DFT results

## trigonal NbSn$_2$S$_2$Se$_4$ in P3m1
BEEF-vdW results
density of states within about 0.2 eV of the Fermi energy: 0.631 states/eV per atom

## rhombohedral TlGaF$_6$ in R$\bar{3}$
DD-r2SCANH results
calculated minimum direct band gap: 7.331 eV

## tetragonal Ru$_3$CoNiAl$_5$ in P4mm
PET-OMat-S (machine-learned potential) results
remark: without LO-TO splitting
highest-frequency Γ mode without LO–TO splitting: 367 cm⁻¹

## rhombohedral BaMgZn$_2$ in R3m
vdW-DF-cx results
mean atomic volume: 26.3 Å^3/atom

## tetragonal NbMo$_8$ in I4/mmm
OFR2 results
mean atomic volume: 15.7 Å^3/atom

## orthorhombic ordered Mg$_{0.5}$Zn$_{0.5}$Se in Pmc2$_1$
r2SCAN results
mean atomic volume: 24.5 Å^3/atom

## tetragonal LaMnPtGe$_2$ in I$\bar{4}$m2, under biaxial strain of -3% in the (001) plane, other dimensions fixed
mBEEF results
density of states within about 0.4 eV of the Fermi energy: 0.426 states/eV per atom
highest spin moment of any atom: 3.791 Bohr magnetons

## VNiGe in P-62m
BEEF-vdW results
remark: doubtful: it includes the strain energy of another functional's geometry
ΔE$_f$: -0.28 eV/atom

## orthorhombic Ta$_6$W$_5$Nb in Immm
r2SCAN results
longest Nb bond length in the first coordination shell: 2.826 Å

## tetragonal Mg$_4$MnSe$_4$Te in I$\bar{4}$
PET-OMat-S (machine-learned potential) results
lowest zone-center optical phonon frequency (negative if imaginary): 70.90 cm⁻¹

## rhombohedral Cd$_6$BeS$_3$Te$_4$ in R3m, under 2 GPa pressure
r2SCAN results
calculated minimum direct band gap: 0.545 eV

## tetragonal CdCuAs in I4$_1$md
HSE06 results
density of states within about 0.2 eV of the Fermi energy: 0.234 states/eV per atom

## KAsHf2O6 in Amm2
AM05 results
calculated minimum direct band gap: 3.743 eV

## B2NSb, sheet, +0.75% biaxial strain in its plane
PBEsol results
conduction band minimum below the vacuum level: 4.44 eV

## CoAl6Ge2 in P-62m, P-62m order with 42% unlike pairs
MACE-MPA-0 (machine-learned potential) results
highest Gamma-point phonon wavenumber of the calculated cell: 357.6 cm⁻¹

## α-Ga$_4$GeO$_8$ in C2/m, uniaxial [010] strain of -1.5%
r2SCAN results
lattice parameter a: 12.35 Å
b lattice parameter: 2.966 Å
c lattice constant: 9.458 Å
crystal density: 5.632 g cm⁻³
mean nearest-neighbor separation: 1.852 Å
minimum first-shell distance around O: 1.820 Å
measured: Ga4GeO8 (C2/m): a = 12.169, b = 3.005, c = 9.414 Å (diffraction, on the paper's own axes)

## tetragonal CsCd$_4$Bi$_3$ in P4/mmm, uniaxial [110] strain of +2.4%
r2SCAN+D4 results
density of states within about 0.2 eV of the Fermi energy: 0.116 states/eV per atom

## ScCr4C4 in I4/m, +0.5% uniaxial strain along [110]
PBEsol results
density of states within about 0.2 eV of the Fermi energy: 0.756 states/eV per atom
strain-induced change in total energy: 0.089 meV per atom
σ (uniaxial, tension positive): 0.848 GPa

## orthorhombic V$_6$WFe in Amm2, biaxial ε$_∥$ = +0.5%, (001) plane
r2SCAN results
density of states within about 0.2 eV of the Fermi energy: 1.042 states/eV per atom
strain-induced change in total energy: 0.401 meV per atom
mean in-plane normal stress in the tension-positive convention: 1.254 GPa

## RbAgCdS2 in P2/c
PBEsol results
electron effective mass m*: 0.36 m0

## tetragonal Ti$_4$O$_5$ in I4/m, uniaxial [001] strain of +3%
MN12-L results
density of states within about 0.2 eV of the Fermi energy: 0.370 states/eV per atom

## Cr3Si-type Mo$_3$Pt
HSE06 results
remark: doubtful: it includes the strain energy of another functional's geometry
ΔE$_f$: -0.06 eV/atom

## monoclinic ordered AgAlS$_{1.5}$Te$_{0.5}$ in C2
SCAN results
remark: doubtful: it includes the strain energy of another functional's geometry
ΔE$_f$: -0.77 eV/atom

## orthorhombic Hf$_{11}$Ru in Immm, biaxial ε$_∥$ = -2.4%, (010) plane
r2SCAN results
lattice parameter a: 4.661 Å
b lattice parameter: 7.657 Å
c lattice constant: 14.11 Å
crystal density: 13.61 g cm⁻³
mean nearest-neighbor separation: 2.860 Å
minimum first-shell distance around Ru: 2.697 Å

## monoclinic C$_6$H$_6$N$_2$O$_4$Se in Cc
AK13 results
remark: doubtful
reciprocal of the direction-averaged inverse hole effective mass: 4.978 m0

## rhombohedral VPt$_2$Al$_4$ in R$\bar{3}$m
MACE-MPA-0 (machine-learned potential) results
remark: not the ground state
mean atomic volume: 15.4 Å^3/atom

## tetragonal SmScSi in I4/mmm, biaxial ε$_∥$ = -1.2%, (100) plane
SevenNet-l3i5 (machine-learned potential) results
mean atomic volume: 23.6 Å^3/atom
measured: unstrained SmScSi (I4/mmm): volume 23.48 Å³/atom (diffraction)

## tetragonal Ag$_8$In in I4/mmm
r2SCAN+rVV10 results
ΔE$_f$: -0.03 eV/atom

## monoclinic C$_2$I$_4$O$_2$Pt$_2$ in C2/c, under 4 GPa pressure
r2SCAN+D3(BJ) results
reciprocal of the direction-averaged inverse hole effective mass: 1.455 m0

## monoclinic HfPtO$_4$ in C2/m
rev-vdW-DF2 results
reciprocal of the direction-averaged inverse hole effective mass: 1.701 m0
E − E(I41md): 163.4 meV per atom

## 1T'-tantalum ditelluride in C2/m
r2SCAN+D3(BJ) results
minimum first-shell distance around Ta: 2.664 Å
longest Ta bond length in the first coordination shell: 2.909 Å

## rhombohedral MgY$_2$SiO$_6$ in R$\bar{3}$
PBEsol results
remark: doubtful
reciprocal of the direction-averaged inverse hole effective mass: 1.957 m0